Simulation summary

| Crystal | Symmetry | Case | Functional | Remark | Result | experiment |
|---|---|---|---|---|---|---|
| Cs2UO2Cl4 | C2/m, No. 12 | under biaxial strain of +4.5% in the (010) plane | HLE16 | - | average ε∞ 2.514; static refractive index n(0) averaged over directions 1.585 | unstrained Cs2UO2Cl4 (C2/m): refractive index 1.695 (at 589 nm, greatest principal value) |
| KTlIn2Cl4 | P2/m, No. 10 | - | GGA-PBEsol | - | average ε∞ 4.413; static refractive index n(0) averaged over directions 2.101 | - |
| Pb4CdS5 | I4 | - | GGA-PBEsol | doubtful | average ε∞ 15.53; static refractive index n(0) averaged over directions 3.941 | - |
| Cs2PoI6 | Fm-3m | - | GGA-PBEsol | - | average ε∞ 5.506; static refractive index n(0) averaged over directions 2.346; optical anisotropy Δn (ne − no) 0.000 | - |
| vacancy-ordered double perovskite Cs2PtCl6 | - | under uniaxial strain of +1.6% in the [110] direction | LDA | - | average ε∞ 3.272; static refractive index n(0) averaged over directions 1.809 | Cs2PtCl6 (Fm-3m): refractive index 1.757 (on a powder) |
| CsSrSb | P63/mmc, No. 194 | - | GGA-PBEsol | doubtful | average ε∞ 9.927; static refractive index n(0) averaged over directions 3.151 | - |
| NaHSe | C2/m, No. 12 | - | N12 | - | average ε∞ 3.062; onset of the high-absorption region (α ≥ 10/μm) 3.620 eV; reflectance at 589 nm 10.78 %; RI at 589 nm 1.977; imaginary refractive index (589 nm) 0.000; RI at 193 nm 1.744 | - |
| Fr2SnH6 | P-3m1 | - | GGA-PBEsol | doubtful | average ε∞ 4.177; static refractive index n(0) averaged over directions 2.044 | - |